Computed values

Compound, Symmetry, Case, Method, Calculated band gap [eV], experimental value
(10-10)-oriented trigonal LaScNi2Ga2 surface, "P-3m1, no. 164", 3.7-Å-thick slab, SOGGA, 0.00, -
CuIn6Sb2, P-62m, "(10-10) surface, 6.8 Å film", DFT (PBEsol), 0.00, -
fcc Ru, -, -, r2SCAN meta-GGA, 0.00, "Ru (P63/mmc): band gap = 0 eV (a metal, no gap)"
(100)-oriented orthorhombic ScAgGa surface, "Immm, no. 71", 4.5-Å-thick slab, r2SCAN meta-GGA, 0.00, -
In3P2As, C2, -, GW (G0W0@r2SCAN), 0.98, -
(110)-oriented tetragonal Fe2Co surface, "I4/mmm, no. 139", 5.9-Å-thick slab, PBEsol+DMFT, 0.00, -
monoclinic Cu2ZnIn2SeS4, "Cm, no. 8", -, HSE06 hybrid DFT, 0.87, -
(001)-oriented monoclinic Co3Pt4Ni2 surface, "C2/m, no. 12", 15.0-Å-thick slab, HSE06 hybrid DFT, 0.00, -
(001)-oriented orthorhombic Lu2TiO5 surface, "Cmcm, no. 63", 5.1-Å-thick slab, HSE03, 3.62, -
(010)-oriented orthorhombic Sc2InN3 surface, "Pmmn, no. 59", 9.1-Å-thick slab, WC, 1.00, -
(11-20)-oriented hexagonal Y2PTe surface, "P6_3/mmc, no. 194", 8.1-Å-thick slab, HSE06 hybrid DFT, 0.00, -
(10-10)-oriented hexagonal ordered Sn0.5Ge0.5 surface, "P6_3mc, no. 186", "slab thickness 15.0 Å, H-passivated", HSE12s, 0.83, -